| formula | symmetry | case | theory | remark | result | experiment |
|---|---|---|---|---|---|---|
| orthorhombic Ti₄NiAl₇ | Immm | (0 0 1) slab, 6.0 Å thick | GGA-PBEsol | - | calculated band gap 0.0 eV | - |
| VNbO4 | Pbcn | (010) surface, 17.2 Å film | HSE | doubtful: the cells may differ in a second way, such as a distortion that only some of them made, so their differences needn't come from the stated change | electron affinity 3.9 eV | - |
| Pd2Sn | P-62m | neutral Sn vacancy (9-fold site), 27-atom cell | r²SCAN | - | density of states within about 0.4 eV of the Fermi level 0.382 states/eV per atom | - |
| orthorhombic HfSb₃ | Cmcm | - | OFR2 | - | density of states within about 0.4 eV of the Fermi level 0.393 states/eV per atom | - |
| Ca2Hf3O8 | C2/m | (100) surface, 15.7 Å film | DFT-LDA | - | electron affinity 0.9 eV | - |
| BaTaRhO6 | P312 | (11-20) surface, 7.9 Å film | HISS | - | magnetic moment 0.1 μB per atom | - |
| orthorhombic sodium monophosphide (NaP) | P2₁2₁2₁ | (0 0 1) slab, 5.0 Å thick | HSE | - | calculated band gap 1.8 eV | - |
| monoclinic GaAl₄PAs₄ | Cm | selenium replacing arsenic (SeAs) (next to 3 Al and 1 Ga), 1-in-20 replacement | r²SCAN | - | lattice constant a 6.895 Å; lattice constant b 19.91 Å; lattice constant c 3.994 Å; mean distance from the doped site to its 4 nearest neighbours 2.555 Å; change in volume per atom -0.019 % | - |
| Hf2ZnC | P21/m | neutral Hf interstitial, 32-atom cell | BEEF-vdW | - | density of states within about 0.4 eV of the Fermi level 0.392 states/eV per atom | - |
| tetragonal Ti₂Co₂Ni₂GaAl | P4̄m2 | neutral cobalt antisite on the titanium site (CoTi) (site 2 of 2), relative to the pure elements, supercell of 32 atoms | PET-OMat-S (machine-learned potential) | - | formation energy 1.6 eV | - |
| NbPtGe | P21/m | (010) surface, 5.8 Å film | HSE | - | calculated band gap 0.0 eV | bulk NbPtGe (Pnma): band gap 0 eV (metallic, no gap) |
| BaCuAs | I41md | - | r²SCAN | doubtful: the gap is so narrow that the bands may be inverted | hole mass (harmonic mean over directions) 0.367 m_e | - |
| BaSn2Te3 | P-1 | - | GGA-PBEsol | - | hole mass (harmonic mean over directions) 0.161 m_e | - |
| Ta2NiAl3 | R-3m | In substituting for Al, 1 in 12 | GGA-PBEsol | - | substitution energy 1.5 eV | - |
| monoclinic Sb₄O₂S₂TeSe | Cm | - | rev-vdW-DF2 | - | shear modulus (Hill average) 17.32 GPa; Young's modulus (Hill average) 42.84 GPa; highest zone-centre vibration of the computed cell 563.0 cm⁻¹; energy of mixing from Sb2OSSe and Sb2OSTe in the C2/m structure 3.072 meV/atom; Poisson's ratio (Hill average) 0.237 | - |
| tin sesquisulfide (Sn₂S₃) | - | neutral vacant sulfur site (VS) (4-fold site) in a sheet, simulation box of 30 atoms | PBEsol+D3(BJ) | - | electron affinity 4.6 eV | - |
| tetragonal Ca₄MgGa₃ | P4/mmm | mercury replacing gallium (HgGa) (site 1 of 3), 1-in-12 replacement | HSE | - | substitution energy -0.3 eV | - |
| cubic Ti₃Zn₂O | P4₁32 | aluminum replacing zinc (AlZn), 1-in-8 replacement | r²SCAN | - | lattice constant a 6.811 Å; mean distance from the doped site to its 12 nearest neighbours 2.772 Å; change in volume per atom 0.483 % | - |
| rhombohedral Ti₄Co₃Pd | R3̄m | neutral vacant palladium site (VPd), simulation box of 32 atoms | r²SCAN | doubtful | density of states within about 0.4 eV of the Fermi level 0.810 states/eV per atom; spin polarisation near the Fermi level 18.71 %; net spin moment of the cell 7.927 μB; largest spin moment on one atom 1.606 μB | - |
| hexagonal Au₃Ag₂In₃ | P6₃/mcm | - | r²SCAN | - | formation energy -0.2 eV per atom | - |
| rhombohedral BaMgAuAg | R3m | (112̄0) slab, 7.1 Å thick | r²SCAN | - | work function 3.0 eV | - |
| tetragonal Co₂PdSi₂ | P4/mbm | (1 0 0) slab, 13.2 Å thick | r2SCAN+rVV10 | doubtful: the cells may be in different spin or electronic states, so their differences needn't come from the stated change | density of states within about 0.2 eV of the Fermi level 0.622 states/eV per atom | - |
| orthorhombic SiSSe | Cmmm | tin replacing silicon (SnSi), 1-in-8 replacement | HSE06+D3(BJ) | - | calculated widest gap near the Fermi level 2.797 eV; calculated gap between filled and empty levels 2.797 eV | - |
| hexagonal HfAu₂Al | P6₃/mmc | - | GGA-PBEsol | - | elastic constant C33 253.3 GPa; elastic constant C44 57.69 GPa; Poisson's ratio (Hill average) 0.342; longitudinal speed of sound in a polycrystal 4.094 km/s; transverse speed of sound in a polycrystal 2.009 km/s; elastic Debye temperature 256.6 K | - |